DFT results

## AuRh₃La₂ (space group R3̄m, #166), neutral Rh vacancy, 24-atom simulation cell, with respect to the elemental phases
OFR2 results
remark: doubtful: it includes the strain energy of another functional's geometry
defect formation enthalpy ΔHf: 1.91 eV

## Ta6WC7 (space group P-1), neutral B interstitial, 42-atom cell
r²SCAN results
maximum host-atom displacement: 0.547 Å

## NbC (space group P6̄m2, #187)
SevenNet-l3i5 (machine-learned potential) results
C44: 111.8 GPa
Poisson's ratio (Hill): 0.303
observed: NbC (Fm-3m): Poisson's ratio = 0.22 (experiment of Brown et al. 1966)

## In₃Sc₂La (space group P4/mmm, #123), (110) face, t_film = 10.2 Å
optB88-vdW results
average DOS within approximately ±0.2 eV of the Fermi level: 0.848 states/eV per atom

## CoTeO₃ (space group Pnma, #62)
HISS results
remark: not the ground state
computed Eg: 4.61 eV

## Cs2RbGaF6 (space group Fm-3m), neutral Rb vacancy, 40-atom cell
r²SCAN results
average nearest-neighbor outward relaxation at the defect site: 0.011 Å
maximum host-atom displacement: 0.347 Å

## Rh₂Ti (space group Pnma, #62), (001) face, t_film = 15.6 Å
LDA results
computed Eg: 0.00 eV

## AlRhRuTi (space group F4̄3m, #216), (110) face, t_film = 4.3 Å
PBEsol results
surface formation energy: 2.53 J m⁻²

## LaOH (space group F4̄3m, #216), (110) face, t_film = 6.0 Å
HSE12s results
computed Eg: 3.97 eV

## Cd₂PbRb₂Se₄ (space group C2/m, #12)
HSE06 results
remark: doubtful
hole effective mass (harmonic mean over directions): 0.966 m_e

## SnSi2 (space group P2/m), neutral Si vacancy (site 4 of 4), 24-atom cell
r²SCAN+rVV10 results
computed HOMO-LUMO energy gap ΔEHL: 0.000 eV

## Ca2Rh3AgO8 (space group R3m)
TM results
computed width of the largest electronic gap close to EF: 0.823 eV
computed HOMO-LUMO energy gap ΔEHL: 0.203 eV

## Au₂Rh₇La₃ (space group C2/m, #12)
HSEsol results
average DOS within approximately ±0.4 eV of the Fermi level: 0.494 states/eV per atom

## SnTeS4 (space group P2/m)
HSE12s results
computed Eg: 1.25 eV

## B5N3As2 (space group Cm), Sb substituting for As (site 1 of 2), 1 in 6
r²SCAN results
substitution energy: 3.28 eV

## Cu₂Pd₃ (space group P4/mmm, #123)
EAM (force field) results
wavenumber of the lowest-lying optical phonon at the Brillouin zone centre (negative if imaginary): 44.99 1/cm